Calculated properties

[MACE-MPA-0 (machine-learned potential)] Ag2Cr3Se4S2Te (P3, No. 143): mean atomic volume = 19 Å³/atom
[LDA (VWN)] β-GaS (P63/mmc): theoretical smallest valence-to-conduction band gap at the same k-point = 1.419 eV [lab value: smallest direct gap 2.79 eV (powder, diffuse reflectance)]
[DFT (r2SCAN)] Ga5P2As3 (Imm2, No. 44), (100) surface plane, 3.9 Å thick: surface energy γ = 0.6 J m-2
[DFT-PBEsol] Ga3AlN2P2 (P3m1, No. 156), O substitutional on N (next to 1 Al and 3 Ga), sublattice concentration 1/8: cell length a = 3.541 angstrom, lattice constant c = 11.56 angstrom, ⟨d⟩ from the doped site to its 4 NNs = 2.140 angstrom, ΔV_atom/V_atom = 1.464 %
[DFT-PBE] AgAuCd2Sb2 (R3m, No. 160), (11-20) surface plane, 4.7 Å thick: ionization potential (IP) = 4.8 eV
[MACE-MPA-0 (machine-learned potential)] CdSiAs2 (R3m, No. 160), (11-20) surface plane, 4.1 Å thick: surface energy γ = 0.3 J m-2
[DFT-PBEsol] TaNb (Cmmm, No. 65), (010) surface plane, 4.6 Å thick: vacuum work function = 4.6 eV
[DFT-PBE] KHS (P21/m, No. 11), (010) surface plane, 12.2 Å thick: electron affinity χ = 1.7 eV